Zn$_{6}$SeTe$_{5}$ (space group No. 65) | PBEsol | volume 22 Å³/atom
CuIrMo$_{2}$ (space group No. 25), at 8 GPa | LDA | volume 13 Å³/atom
MoCrO$_{6}$, 2D sheet, -1% biaxial strain in its plane | PET-OMAD-S (machine-learned potential) | energy relative to the unstrained cell 0.947 meV/atom | mean in-plane stress, positive in tension -0.906 N/m
CdSe (space group No. 194) | r²SCAN+D4 | formation energy -0.6 eV/atom; vs measured: CdSe (hexagonal, P63mc): formation enthalpy -144.8 kJ/mol, or -0.7504 eV/atom (298 K)
AlB$_{3}$N$_{4}$ (space group No. 187), at 1 GPa | optB86b-vdW | volume 10 Å³/atom
SnSiO$_{4}$ (space group No. 109) | LDA | static dielectric constant 23
FeCo2NiB2 (space group Cm) | PET-OMat-S (machine-learned potential) | lowest optical phonon at the zone centre (negative if imaginary) 125.1 cm⁻¹
PtZrS$_{4}$ (space group No. 10) | MACE-MPA-0+D3(BJ) (machine-learned potential) | formation energy -0.9 eV/atom
V2CGe (space group P63/mmc), on the lattice of Cr2CGe | rSCAN | density of states within about 0.2 eV of the Fermi level 0.565 states/eV per atom
AlIn$_{2}$P$_{2}$Sb (space group No. 107) | PET-OMat-S (machine-learned potential) | elastic constant C44 20.95 GPa
NbTaC (space group No. 6) | PET-OMat-S (machine-learned potential) | shear modulus (Hill average) 100.4 GPa | Young's modulus (Hill average) 261.4 GPa
MgHgZnTe3 (space group Cm), on the lattice of CdHgZnTe3 | r2SCAN | mean distance to the nearest neighbour 2.718 Å | mean distance from the Mg site to its 4 nearest neighbours 2.802 Å
TiHfSe$_{2}$Te$_{2}$, 2D sheet, on the lattice of HfZrSe2Te2 | PBE | mean distance to the nearest neighbour 2.707 Å | height between the outermost atoms 3.607 Å | mean distance from the Ti site to its 6 nearest neighbours 2.698 Å
Pb2AsTaO6 (space group Amm2), -2% uniaxial strain along [001] | PBEsol | longest distance from As to its first shell of neighbours 1.795 Å | mean transverse strain 0.294 %
CdYCsSe$_{3}$ (space group No. 63), -2% biaxial strain in the (010) plane | PBE | volume 32 Å³/atom; vs measured: unstrained CdYCsSe3 (Cmcm): volume 30.91 Å³/atom (153 K, diffraction)
wolframite-type TaScO$_{4}$ (space group No. 13), -0.8% biaxial strain in the (100) plane | PET-OMat-S (machine-learned potential) | energy relative to the unstrained cell 1.023 meV/atom | mean in-plane stress, positive in tension -1.756 GPa